Simulation summary

LDA run on beta-HgS finished: V/N = 24.8 Å³ per atom [observed: volume 25.05 Å³/atom (diffraction)]
GGA-PBEsol run on magnesium sulfide (MgS) (P63mc), -0.75% (11-20) biaxial strain finished: calculated minimum direct energy gap = 3.314 eV
r²SCAN+D3(BJ) run on PtTiSSe3 (P3m1) finished: ΔE_f = -0.92 eV/atom
GGA-PBE run on copper tin oxide (CuSnO2), 2D form, +1.5% in-plane biaxial strain (remark: doubtful) finished: vacuum work function = 5.27 eV
GGA-PBE run on cadmium zinc oxide (CdZn3O4) (Cm) finished: ΔE_f = -1.29 eV/atom
LDA run on GeZrN2 (P-6m2) (remark: doubtful) finished: D(E) averaged from about 0.2 eV below to about 0.2 eV above E_F = 0.290 states/eV per atom, average Fermi velocity = 2.640 10⁵ m/s
PET-MAD-S 1.6+D3(BJ) (machine-learned potential) run on LiAsBr4 (R-3m) finished: V/N = 23.9 Å³ per atom
MACE-MPA-0 (machine-learned potential) run on sodium copper aluminum sulfide (NaCuAlS3) (Imm2) finished: V/N = 18.5 Å³ per atom
SevenNet-l3i5 (machine-learned potential) run on GeSi2O6 (C2) finished: V/N = 13.7 Å³ per atom
r²SCAN+rVV10 run on potassium tantalum niobium oxide (K2TaNbO6) (P4/mmm), shear strain of +2.4% between the [100] and [001] directions finished: E_strain = 2.343 meV per atom, shearing stress = 2.440 GPa
PET-OMat-S+D3(BJ) (machine-learned potential) run on SnOS (P213) finished: isotropic aggregate V_P = 4.782 km/s, speed of sound (shear waves, polycrystal) = 1.926 km/s, Debye temperature from elastic constants = 258.6 K
GGA-PBEsol run on Al2GaB3N6 (Cm), -1.5% uniaxial deformation along [100] finished: a-axis length = 10.41 angstrom, cell length b = 2.835 angstrom, lattice constant c = 6.855 angstrom, D_calc = 4.078 g/cm³, ⟨d_NN⟩ = 1.661 angstrom, minimum first-shell distance around Ga = 1.836 angstrom
SevenNet-l3i5 (machine-learned potential) run on hafnium zirconium molybdenum nitride (HfZr2MoN4) (Pmm2) finished: K_0 = 266 GPa
LDA run on intermetallic RuAl (P213) (remark: without LO-TO splitting) finished: maximum zone-center phonon frequency (no LO-TO splitting) = 413 cm^-1
r²SCAN+D3(BJ) run on intermetallic MgLiBi (F-43m) finished: ΔE_f = -0.34 eV/atom
r²SCAN+D3(BJ) run on cadmium tin zinc oxide (CdSn2ZnO4) (Pmm2) finished: a-axis length = 5.456 angstrom, cell length b = 5.511 angstrom, lattice constant c = 4.456 angstrom, D_calc = 5.940 g/cm³, ⟨d_NN⟩ = 2.079 angstrom, minimum first-shell distance around Sn = 2.180 angstrom